DFT results

Crystal	Symmetry	System	lab value	Method	Remark	Theoretical electronic band gap [eV]
GaAl2N3	P3m1, #156	P = 3 GPa	GaAl2N3 (alloy, P63mc): band gap 4.87 eV (film, optical transmittance and reflectance)	r²SCAN0	-	5.38
NiAl3	C2/m, #12	+2% [100] uniaxial strain, lateral dimensions fixed	unstrained NiAl3 (Pnma): band gap 0 eV (metallic, no gap)	HSE06 hybrid DFT	doubtful: it relaxed to a cell whose proportions differ from the given one's by over 8%	0.00
Cu2CaGeTe4	I-42m, #121	-	-	HSE03	-	1.18
stannite Cu2HgGeTe4	I-42m	on the lattice of Cu2HgSiTe4	-	r²SCAN0	-	1.16
Sr2RuGaN	P4/mmm	-	-	PBEsol+DMFT	-	0.00
BaHgZn2Ga	Imm2, #44	P = 2 GPa	-	HISS+SOC	-	0.00
SrMg2N2	P-3m1, #164	+1.5% axial strain in the [1-100] direction	-	GLLB-SC	-	3.81
In2Al3GaAs4P2	Cm, #8	-	-	evGW@r²SCAN	-	1.67
SiO2	C2221, #20	P = 2 GPa	SiO2 (phase not stated) at ambient pressure: band gap 9.0 eV (300 K)	HSE06 hybrid DFT	-	7.65
Cu3In2	P-3m1, #164	-	-	HSE12	-	0.00
Cd4ZnSTe4	R3m	-0.5% biaxial strain in the (11-20) plane	-	HSE06 hybrid DFT	-	1.17
Ca4SeTe3	Cmmm, #65	-	-	CAM-B3LYP	-	5.08
Ti2InC	P63/mmc, #194	-0.75% axial strain in the [0001] direction	unstrained Ti2InC (P63/mmc): band gap 0 eV (a metal, no gap)	PBEsol+DMFT	-	0.00
ZrPd3	Pm-3m, #221	cell parameters taken from TiPd3	-	HSE06 hybrid DFT	-	0.00
CsRbAl2S4	C2	-3% uniaxial strain along [010]	-	N12-SX	-	4.61
Sc2BiSbSe4Te2	Cm	-	-	PBEsol0	-	1.78
SnGe5P6	Cm, #8	P = 1.5 GPa	-	HSE06+D3(BJ)	-	0.00
LaBr2	R3m, #160	-	-	DFT-LDA	-	0.00
LiYPdSi	F-43m, #216	-	-	GW (G0W0@r²SCAN)	-	0.87
PbCdSn2Se4	P2/m, #10	under biaxial strain of -0.8% in the (001) plane	-	HSE06 hybrid DFT	-	0.00
KNaMg2Si4O10F2	C2/m	-	-	r²SCAN+D3(BJ)	-	6.14
TiZnGa2	P4/mmm, #123	-	-	MS2	-	0.00
SrHgO2	P63/mmc, #194	cell parameters taken from CaHgO2	-	DD-RSH-CAM+SOC	-	5.10
SnSi2Ge2	Cm, #8	-	-	HSE06 hybrid DFT	-	0.80
Zr2CS MAX phase	-	-	band gap 0 eV (211 MAX phase, hexagonal, metallic, no gap)	HSE03	-	0.00
HfTa2V3C6	P4/mmm, #123	-	-	HSE06 hybrid DFT	-	0.00
cubic perovskite RbTaO3	-	cell parameters taken from KTaO3	-	DFT (PBEsol)	-	2.11
Cu2Ag	P-3m1, #164	-	-	HSE06 hybrid DFT	-	0.00
Mg4Te3Se	Amm2	-	-	RS-DDH	-	3.23
MgHfN2	R-3m, #166	P = 5 GPa	-	r2SCAN meta-GGA	-	1.59
V2SiSb3	P-4m2, #115	-	-	MS2	-	0.00
CaScCu2Pb2	P-3m1, #164	biaxially strained by +1.5% in the (0001) plane, cell otherwise fixed	-	HSE06 hybrid DFT	-	0.00